{"formula": "ordered Sn0.5Ge0.5S0.5Se1.5", "sg": "P21/m", "case": "+1.5% biaxial strain in the (100) plane", "xc": "r2SCAN+D3(BJ)", "computed band gap E_g [eV]": 0.45}
{"formula": "ordered CdS0.5Te0.5", "sg": "Pmc21", "xc": "DFT-r2SCAN", "modulus of rigidity (Hill average) [GPa]": 14.99, "isotropic Young's modulus in the Voigt–Reuss–Hill (VRH) scheme [GPa]": 40.82, "ν (Hill average)": 0.362, "v_L (polycrystal) [km/s]": 3.611, "v_t (polycrystal) [km/s]": 1.679}
{"formula": "VCo5Ga6", "sg": "Immm", "case": "+2% biaxial strain in the (010) plane", "xc": "PBEsol+DMFT", "maximum long-time d-shell magnetic moment in the paramagnetic phase [Bohr magnetons]": 1.866, "maximum instantaneous local moment of a d shell [Bohr magnetons]": 2.514}
{"formula": "Zr4Ir2Co", "sg": "R-3m", "case": "at 8 GPa", "xc": "DFT-PBEsol", "computed band gap E_g [eV]": 0.00}
{"formula": "KCN5O2", "sg": "P21/c", "xc": "DFT-HSE06", "computed band gap E_g [eV]": 4.27}
{"formula": "Sr2HfPtO6", "sg": "Fm-3m", "case": "at 10 GPa", "xc": "MACE-MPA-0 (machine-learned potential)", "V/N [Å^3/atom]": 12.7}
{"formula": "Sr3MgO4", "sg": "Pm-3m", "xc": "DFT-r2SCAN", "modulus of rigidity (Hill average) [GPa]": 66.67, "isotropic Young's modulus in the Voigt–Reuss–Hill (VRH) scheme [GPa]": 164.4, "stiffness matrix element C11 [GPa]": 201.9, "stiffness matrix element C12 [GPa]": 52.87, "stiffness matrix element C44 [GPa]": 61.90}
{"formula": "SrLa2PbO6", "sg": "R-3", "xc": "LAK", "average electron effective mass [m0]": 0.67}
{"formula": "NbMo2Ru3", "sg": "P-6m2", "xc": "TASK", "average DOS within approximately ±0.2 eV of the Fermi level [states/eV per atom]": 0.898}
{"formula": "CsIrS2", "sg": "R3m", "xc": "DFT-r2SCAN", "formation energy per atom [eV/atom]": -0.82}
{"formula": "MnFe3PtNi3", "sg": "Cm", "xc": "DFT-PBEsol", "remark": "not the ground state", "shortest center-to-vertex distance in the Fe coordination polyhedron [Å]": 2.428, "longest Fe bond length in the first coordination shell [Å]": 2.622}
{"formula": "BrI", "sg": "Cmcm", "xc": "HSE06+D3", "average electron effective mass [m0]": 0.71}
{"formula": "ordered Sr0.5Ca0.5Sb2O4", "sg": "Cm", "xc": "r2SCAN+D3(BJ)", "m_h* (harmonic average over directions) [m0]": 1.545, "median energy of optical transitions [eV]": 7.074}
{"formula": "Hf3Si5Ge", "sg": "C2", "xc": "PET-MAD-S 1.6 (machine-learned potential)", "V/N [Å^3/atom]": 16.3}
{"formula": "Ga2AlN2Sb", "sg": "Imm2", "case": "on the lattice of Ga2AlN2As", "xc": "DFT-r2SCAN", "average DOS within approximately ±0.2 eV of the Fermi level [states/eV per atom]": 0.203}
{"formula": "BaMnAl6", "sg": "P4/mmm", "xc": "DFT (LDA)", "bulk modulus B_0 [GPa]": 70}
{"formula": "ordered Cd0.5Zn0.5Te", "sg": "P-4m2", "case": "+3% uniaxial strain along [110], other dimensions held", "xc": "GLLB-SC", "computed band gap E_g [eV]": 1.26}
{"formula": "CrRu2MoN4", "sg": "P3m1", "xc": "RPA@r2SCAN", "formation energy per atom [eV/atom]": 0.20}
{"formula": "Ag3AsO4", "sg": "P-43n", "case": "at 6 GPa", "xc": "DFT-HSE06", "remark": "doubtful", "computed E_g (direct) [eV]": 1.274, "lab value": "Ag3AsO4 (P-43n) at ambient pressure: band gap 1.55 eV (powder, diffuse reflectance)"}
{"formula": "AgLaPt2Al2", "sg": "P-3m1", "xc": "PET-MAD-S 1.6 (machine-learned potential)", "bulk modulus B_0 [GPa]": 102}
{"formula": "Ca2FePtO6", "sg": "R-3", "xc": "DFT-PBEsol", "V/N [Å^3/atom]": 11.0}
{"formula": "AgGaS2", "sg": "R3m", "xc": "HSEsol", "computed band gap E_g [eV]": 1.58, "lab value": "AgGaS2 (phase not stated): band gap 2.7 eV (single crystal, approximate)"}
{"formula": "Cd3Zn3Se5Te", "sg": "P3m1", "case": "-0.8% biaxial strain in the (0001) plane", "xc": "Stillinger-Weber (force field)", "V/N [Å^3/atom]": 25.8}
{"formula": "Sc4AsS4", "sg": "I4/m", "xc": "MACE-MPA-0 (machine-learned potential)", "remark": "without LO-TO splitting", "highest Γ-point phonon frequency [cm⁻¹]": 279}
{"formula": "FeCo3Pd", "sg": "P1", "case": "P1 order", "xc": "EAM (force field)", "v_t (polycrystal) [km/s]": 2.282, "Θ_D (elastic) [K]": 333.6}
{"formula": "Mg5CrNi2O8", "sg": "P4/mmm", "xc": "r2SCAN+rVV10", "net magnetic moment μ [μB per atom]": 0.45}
{"formula": "K3CrO4", "sg": "I-42m", "xc": "WC", "highest spin moment of any atom [Bohr magnetons]": 0.845}
{"formula": "Pd6Pt", "sg": "C2/m", "case": "on the lattice of Rh6Pt", "xc": "r2SCAN+rVV10", "average DOS within approximately ±0.2 eV of the Fermi level [states/eV per atom]": 1.798}
{"formula": "SeO2", "sg": "Cc", "xc": "r2SCAN0", "computed band gap E_g [eV]": 5.56}
{"formula": "CdAl2O4", "sg": "P21/m", "case": "+2% biaxial strain in the (001) plane, other dimensions held", "xc": "DFT-r2SCAN", "ΔE vs. the undeformed cell [meV per atom]": 10.92, "average of the two in-plane principal stresses (tension taken as positive) [GPa]": 8.565}
{"formula": "MnSe", "sg": "Cmcm", "xc": "PBEsol+DMFT", "remark": "not the ground state", "computed band gap E_g [eV]": 0.69, "lab value": "MnSe (NaCl type, Fm-3m): band gap 2.5 eV"}
{"formula": "Mg2SnS4", "sg": "P-3m1", "xc": "DFT-PBEsol", "average electron effective mass [m0]": 0.24}